{"formula": "scandium indium gallium nitride ScInGaN3", "sg": "Imm2", "case": "-1.2% equibiaxial strain in (001)", "xc": "PET-OMat-S (machine-learned potential)", "volume per atom [Å³/atom]": 14.0}
{"formula": "Pt5Ni3Ge2Si6", "sg": "Pm", "case": "+1.2% uniaxial deformation along [100]", "xc": "GGA-PBE", "lattice parameter a [Å]": 5.609, "b [Å]": 3.514, "lattice parameter c [Å]": 11.86, "mass per unit volume [g/cm^3]": 10.41, "mean distance to the closest neighbouring atom [Å]": 2.389, "shortest Pt nearest-neighbour distance [Å]": 2.401}
{"formula": "La2YLuO6", "sg": "P3m1", "case": "-2.25% biaxial strain in the (0001) plane, other dimensions held", "xc": "B3LYP", "computed E_gap [eV]": 6.12}
{"formula": "HfGeSi2O8", "sg": "P3m1", "xc": "GGA-PBEsol", "volume per atom [Å³/atom]": 20.6}
{"formula": "zirconium titanium selenide ZrTiSe4", "sg": "P-4m2", "xc": "GGA-PBEsol", "volume per atom [Å³/atom]": 22.0, "measured": "ZrTiSe4 (P2/m): volume = 23.13 Å³/atom (diffraction)"}
{"formula": "scandium niobium oxide ScNbO4", "sg": "P-4m2", "xc": "GGA-PBE", "remark": "doubtful", "electron effective mass m* [m_0]": 0.64}
{"formula": "Cr-Au compound Cr2Au", "sg": "I4/mmm", "xc": "r²SCAN", "remark": "doubtful", "density of states N(E) averaged over approximately E_F ± 0.2 eV [states/eV per atom]": 1.075, "average electron speed at the Fermi level [10⁵ m/s]": 2.900}
{"formula": "niobium tungsten selenide NbW3Se8", "sg": "P-6m2", "case": "+2% equibiaxial strain in (0001)", "xc": "DFT-LDA", "density of states N(E) averaged over approximately E_F ± 0.4 eV [states/eV per atom]": 0.228}
{"formula": "Ge2As2Te5", "sg": "P-3m1", "case": "+1% uniaxial deformation along [11-20]", "xc": "GLLB-SC", "remark": "doubtful: the k-points may have missed a band edge, or a crossing of bands", "hole effective mass (harmonic mean over directions) [m_0]": 0.070}
{"formula": "Cd2Zr2P3Cl3", "sg": "C2/m", "xc": "PBE+D3(BJ)", "shortest P nearest-neighbour distance [Å]": 2.488, "longest P bond length in the first coordination shell [Å]": 2.692}
{"formula": "La2AlNiO6", "sg": "P4/mmm", "case": "+0.5% biaxial strain in the (001) plane", "xc": "GGA-PBEsol", "strain component in the direction normal to (001) [%]": -0.314}
{"formula": "fcc Co", "xc": "r²SCAN", "volume per atom [Å³/atom]": 10.8, "measured": "volume = 11.13 Å³/atom (291 K, diffraction)"}
{"formula": "In4P3As", "sg": "P3m1", "xc": "GGA-PBE", "formation energy [eV per atom]": -0.21}
{"formula": "Zr-Ta compound ZrTa2", "sg": "I4/mmm", "case": "+1.5% uniaxial deformation along [001]", "xc": "GGA-PBEsol", "remark": "without LO-TO splitting", "highest Γ-point phonon frequency [cm⁻¹]": 169}
{"formula": "Sb2Fe4O9", "sg": "Cc", "xc": "r²SCAN", "highest spin magnetic moment among all atomic sites [Bohr magnetons]": 3.690}
{"formula": "WTiO4", "sg": "Cmmm", "xc": "GGA-PBE", "formation energy [eV per atom]": -2.42}
{"formula": "yttrium scandium indium nitride Y3Sc2In3N8", "sg": "Cm", "case": "+3% (010) biaxial strain, out-of-plane dimension fixed", "xc": "r²SCAN", "mean distance to the closest neighbouring atom [Å]": 2.362, "shortest In nearest-neighbour distance [Å]": 2.345, "longest In bond length in the first coordination shell [Å]": 2.498}
{"formula": "Li3Bi", "sg": "P63/mmc", "case": "+0.8% uniaxial strain along [11-20]", "xc": "GW (G0W0@PBE)", "computed E_gap [eV]": 0.79, "measured": "unstrained Li3Bi (Fm-3m): band gap = 0.7 eV (thermal gap)"}
{"formula": "magnesium cadmium zinc oxide Mg2CdZnO4", "sg": "P3m1", "xc": "GGA-PBEsol", "remark": "without LO-TO splitting", "highest Γ-point phonon frequency [cm⁻¹]": 620}
{"formula": "Pd2Ni2SiGe3", "sg": "Pm", "xc": "SevenNet-l3i5 (machine-learned potential)", "remark": "without LO-TO splitting", "highest Γ-point phonon frequency [cm⁻¹]": 349}
{"formula": "Pt3S4Se2", "sg": "P-3m1", "case": "+3% biaxial strain in the (0001) plane", "xc": "DFT-LDA", "remark": "doubtful: it includes the strain energy of another functional's geometry", "E(ε) − E(0) [meV/atom]": 49.79}
{"formula": "GeSnSSe", "sg": "R3m", "xc": "GGA-PBE", "computed minimum vertical band gap [eV]": 0.362}
{"formula": "Ga6As", "sg": "R-3m", "xc": "GGA-PBE", "formation energy [eV per atom]": 0.01}
{"formula": "lead hafnium niobium oxide Pb2HfNbO6", "sg": "Fm-3m", "xc": "MACE-MPA-0 (machine-learned potential)", "Voigt–Reuss–Hill shear modulus [GPa]": 53.57, "VRH-averaged elastic modulus E [GPa]": 144.8, "single-crystal elastic constant C11 [GPa]": 285.7, "single-crystal elastic constant C12 [GPa]": 101.4, "single-crystal elastic constant C44 [GPa]": 36.65, "polycrystalline Poisson's ratio ν (Hill average)": 0.352}
{"formula": "iron gallium antimonide Fe6GaSb", "sg": "P-6m2", "case": "magnetic ordering: ferromagnetic", "xc": "r²SCAN", "density of states N(E) averaged over approximately E_F ± 0.2 eV [states/eV per atom]": 0.531, "spin polarisation near the Fermi level [%]": -38.20, "highest spin magnetic moment among all atomic sites [Bohr magnetons]": 2.681}
{"formula": "zinc mercury sulfide ZnHgS2", "sg": "R-3m", "xc": "MACE-MPA-0 (machine-learned potential)", "lowest optical phonon frequency at Γ (imaginary shown as negative) [cm⁻¹]": -106.5}
{"formula": "scandium aluminum oxide ScAlO3", "sg": "I4/mcm", "xc": "GGA-PBEsol", "mass per unit volume [g/cm^3]": 4.267, "mean distance to the closest neighbouring atom [Å]": 1.909, "lattice parameter a [Å]": 5.105, "lattice parameter c [Å]": 7.164, "⟨d⟩ from the Sc site to its 4 NNs [Å]": 2.182, "measured": "ScAlO3 (perovskite, Pnma): density = 4.28 g/cm³"}
{"formula": "TlInClBr", "sg": "P4mm", "case": "-1% uniaxial deformation along [001]", "xc": "GGA-PBE", "hole effective mass (harmonic mean over directions) [m_0]": 0.428, "E(ε) − E(0) [meV/atom]": 0.166, "uniaxial stress (+ tensile, − compressive) [GPa]": -0.172}
{"formula": "Hf6C5", "sg": "C2/m", "xc": "GGA-PBEsol", "formation energy [eV per atom]": -0.96}
{"formula": "GeF2", "sg": "Pnma", "xc": "DFT-LDA", "remark": "doubtful: it includes the strain energy of another functional's geometry", "energy per atom referenced to the P212121 structure [meV/atom]": 21.65}
{"formula": "Ti-Nb-Ru-Al compound TiNbRu4Al2", "sg": "R-3m", "case": "+1% equibiaxial strain in (0001)", "xc": "GGA-PBE", "volume per atom [Å³/atom]": 14.6}
{"formula": "ruthenium platinum nickel germanide RuPtNi2Ge4", "sg": "Pm", "case": "-1.2% equibiaxial strain in (001)", "xc": "GGA-PBEsol", "density of states N(E) averaged over approximately E_F ± 0.2 eV [states/eV per atom]": 0.318, "E(ε) − E(0) [meV/atom]": 3.223, "direction-averaged in-plane stress σ_ip (positive for tension) [GPa]": -2.978}